Computed values

Formula  Symmetry  System  Method  Remark  Result  observed
rhombohedral CdGeN₂ (cadmium germanium nitride)  R3̄m  -  DFT (PBEsol)  -  elastic stiffness c44 -14.46 GPa  -
orthorhombic LaYO3  Pnma  at 3 GPa  r²SCAN+D3(BJ)-ATM  -  atomic volume 15 Å³ per atom  -
Rb2NaCaF6  Fm-3m  at 12 GPa  AM05  doubtful: a missing or small moment may come from starting with too little spin, or none  near-Fermi-level density of states (DOS, window half-width ≈ 0.2 eV) 1.754 states/eV per atom  -
monoclinic Au₄AgIn  C2/m  -0.8% uniaxial strain along [001]  DFT (PBEsol)  -  lowest zone-centre optic mode frequency (negative when imaginary) 53.00 cm^-1  -
hexagonal PbTe (lead(II) telluride)  P6₃/mmc  +2.4% biaxial strain in the (11-20) plane, other dimensions held  DFT (PBEsol)  without LO-TO splitting  maximum zone-center phonon frequency (no LO-TO splitting) 100 cm^-1  unstrained PbTe (Fm-3m): highest zone-centre phonon = 31.7 cm⁻¹ (a transverse optical mode, at 300 K)
Ru2PtNi  Cmmm  +2.4% biaxial strain in the (100) plane, other dimensions held  r2SCAN meta-GGA  -  EPC constant λ 0.884; electronic mean free path at T = 300 K 2.421 nm  -
hexagonal AgTlTe  P6̄m2  -  M06-SX  -  calculated energy gap 0.0 eV  -
Ca3SiO  Imma  +1% biaxial strain in the (001) plane  HSE06 hybrid DFT  -  lattice parameter a 6.712 Å; b 9.494 Å; unit cell dimension c 6.638 Å; mass density 2.580 g/cm³; mean nearest-neighbour distance 2.517 Å; smallest first-neighbour distance of calcium 2.366 Å  Ca3SiO (Imma): a = 6.668, b = 9.43, c = 6.668 Å (single crystal, 295 K, single-crystal XRD, on the paper's own axes)
orthorhombic Al₄N₃P  Pmm2  -  DFT (PBEsol)  without LO-TO splitting  maximum zone-center phonon frequency (no LO-TO splitting) 674 cm^-1  -
BaLaIr2Ge2  P4mm  -  DFT (PBEsol)  -  bulk modulus 52 GPa  -
rhombohedral InCrO₂  R3̄m  +1.5% biaxial strain in the (11-20) plane, other dimensions held  r2SCAN meta-GGA  doubtful  electron spin polarization in an energy window around E_F 12.90 %  -
tetragonal BeHgGeS₄  I4̄  -  r2SCAN meta-GGA  without LO-TO splitting  maximum zone-center phonon frequency (no LO-TO splitting) 533 cm^-1  -
orthorhombic TiV₂Mn  Immm  -  r²SCAN+rVV10  -  atomic volume 13 Å³ per atom  -
monoclinic Ga₂AlB₃N₂Sb₄  Cm  -  r2SCAN meta-GGA  -  bulk modulus 83 GPa  -
tetragonal YCuNiGe₂  I4̄m2  -  PET-OMat-S (machine-learned potential)  -  elastic stiffness c44 59.23 GPa; isotropic Poisson ratio (VRH) 0.303; longitudinal wave velocity of the polycrystalline aggregate 4.956 km s⁻¹; polycrystalline transverse sound velocity 2.635 km s⁻¹; Debye characteristic temperature from elastic data 344.1 K  -
orthorhombic CaIrCu  Imma  on the lattice of CaIrPd  DFT (PBEsol)  -  EPC constant λ 0.632; electronic mean free path at T = 300 K 4.538 nm  -
orthorhombic KTlInNbTe₄  I222  -  r2SCAN meta-GGA  -  ΔE_f -0.6 eV per atom  -
tetragonal Y₂RuZn  P4/mmm  -  HSE06 hybrid DFT  -  lowest zone-centre optic mode frequency (negative when imaginary) 99.01 cm^-1  -
Fe2AlSi  P4/mmm  -1.2% biaxial strain in the (100) plane  DFT-LDA  without LO-TO splitting  maximum zone-center phonon frequency (no LO-TO splitting) 415 cm^-1  -
Mn2AlGe  I4mm  +2% uniaxial strain along [110]  DFT (PBEsol)  -  ⟨v_F⟩ 1.967 10⁵ m/s; total energy per atom referenced to zero strain 4.070 meV atom⁻¹; longitudinal stress in uniaxial tension (+) or compression (−) 4.978 GPa  -
tetragonal Hf₄Cr  I4/m  -  HSE06 hybrid DFT  -  elastic stiffness c33 242.5 GPa; elastic stiffness c44 38.44 GPa; isotropic Poisson ratio (VRH) 0.301; longitudinal wave velocity of the polycrystalline aggregate 3.816 km s⁻¹; polycrystalline transverse sound velocity 2.034 km s⁻¹; Debye characteristic temperature from elastic data 247.0 K  -
tetragonal ordered Al₀.₅In₀.₅N  P4̄m2  -  AFQMC  -  E_coh per atom 4.739 eV per atom  -
tetragonal MgPt₂In  I4/mmm  -1.5% biaxial strain in the (001) plane  SevenNet-l3i5 (machine-learned potential)  -  total energy per atom referenced to zero strain 3.863 meV atom⁻¹; average in-plane normal stress (+ tensile, − compressive) -2.590 GPa  -
Tl2GeClBr3  Immm  -  HSE06 hybrid DFT  -  atomic volume 34 Å³ per atom  -